Computed values

| compound | space group | case | theory | remark | result | experiment |
|---|---|---|---|---|---|---|
| Pd5AlI2 | - | sheet | DFT-r2SCAN | without LO-TO splitting | highest zone-center phonon frequency 264 cm⁻¹ | - |
| Li2PdCd | Fm-3m | fixed Li2PdAg cell | DFT (LDA) | - | calculated band gap 0.00 eV | - |
| InSi2TaO8 | I-4m2 | - | SevenNet-0 (machine-learned potential) | without LO-TO splitting | highest zone-center phonon frequency 979 cm⁻¹ | - |
| γ′-trinickel aluminide | - | at a pressure of 12 GPa | DFT (LDA) | doubtful: the smearing may have much effect on the result | density of states within about 0.2 eV of the Fermi level 1.083 states/eV per atom; mean Fermi velocity 2.221 10⁵ m/s; largest spin moment on one atom 0.002 μB | Ni3Al (cubic Cu3Au type (L1_2), Pm-3m) at ambient pressure: ordered moment = 0.075 μB (for Ni, magnetisation) |
| K3NaS2O8 | P-3m1 | +1.2% equibiaxial strain in (10-10) | DFT-PBEsol | doubtful | hole mass (harmonic mean over directions) 4.807 m_e | - |
| SnZrO3 | R3m | - | PBE+D3(BJ)-ATM | - | lowest optical phonon at the zone centre (negative if imaginary) 135.4 cm⁻¹; mean electronic relative permittivity 5.837; long-wavelength refractive index (mean over directions) 2.416; birefringence (extraordinary less ordinary index) -0.111 | - |
| Fe2PtPd | Pmmm | - | SevenNet-0 (machine-learned potential) | - | lowest optical phonon at the zone centre (negative if imaginary) 64.12 cm⁻¹ | - |
| hexagonal La2O2S | P-3m1 | - | DFT (LDA) | - | calculated band gap 2.83 eV | - |
| Ge2SiN4 | Cc | (001) plane strained biaxially by +1.5%, remaining dimensions unchanged | PBE+D3(BJ) | - | calculated band gap 2.29 eV | - |
| indium monosulfide | - | sheet, uniaxial strain of -1.5% in the sheet plane, transverse to the shortest primitive vector | HSE06@PBE | - | calculated smallest direct gap 3.004 eV | - |
| ordered Hf0.5Zr0.5O2 | P-4m2 | - | HSE06@PBE | - | calculated band gap 6.27 eV | - |
| germanium phosphide | - | sheet, ε_biax = -1% in plane | PET-OMAD-S (machine-learned potential) | - | energy relative to the unstrained cell 1.811 meV/atom; mean in-plane stress, positive in tension -0.940 N/m | - |
| CoPd | Pm-3m | - | SevenNet-0 (machine-learned potential) | - | volume 13.5 Å³ per atom | - |
| Ta2Nb2V3N7 | C2/m | - | DFT-r2SCAN | - | lattice constant a 13.22 Å; lattice constant b 3.039 Å; lattice constant c 7.539 Å; density 9.468 g/cm³; mean distance to the nearest neighbour 2.059 Å; β of the conventional cell 112.3 ° | - |
| SnPb3 | P-4m2 | - | PET-MAD-S 1.6 (machine-learned potential) | - | elastic constant C44 16.32 GPa; Poisson's ratio (Hill average) 0.337; longitudinal speed of sound in a polycrystal 2.563 km/s; transverse speed of sound in a polycrystal 1.271 km/s; elastic Debye temperature 124.4 K | - |
| Nb5N6 | P6_3/mcm | +1.5% equibiaxial strain in (11-20) | PET-OMat-S (machine-learned potential) | - | energy relative to the unstrained cell 7.888 meV/atom; mean in-plane stress, positive in tension 7.272 GPa | - |
| Pd2NiGe2Si | P-4m2 | -1.2% equibiaxial strain in (001) | SevenNet-l3i5 (machine-learned potential) | - | volume 15.2 Å³ per atom | - |
| PdHgPb4 | I422 | - | PET-OMat-S (machine-learned potential) | without LO-TO splitting | highest zone-center phonon frequency 129 cm⁻¹ | - |
| YNi2Ge2 | I4/mmm | - | DFT-PBEsol | - | volume 15.6 Å³ per atom | - |
| SnPbGe2 | Pmm2 | - | DFT-r2SCAN | - | lowest optical phonon at the zone centre (negative if imaginary) 35.65 cm⁻¹ | - |
| zinc hexafluorostannate | Pm | - | PBE+D3(BJ) | - | elastic Debye temperature 261.5 K | - |
| CoPt | P63/mmc | - | PET-OMat-S (machine-learned potential) | - | formation energy -0.04 eV per atom | CoPt (P4/mmm): formation enthalpy = -25 kJ/mol (thermochemical compilation) |
| In2GaN2Sb | P3m1 | - | PET-MAD-S 1.6 (machine-learned potential) | - | lowest optical phonon at the zone centre (negative if imaginary) 30.61 cm⁻¹ | - |
| Hf2Si2Ge3C | Fmm2 | - | DFT-PBE | - | calculated band gap 0.00 eV | - |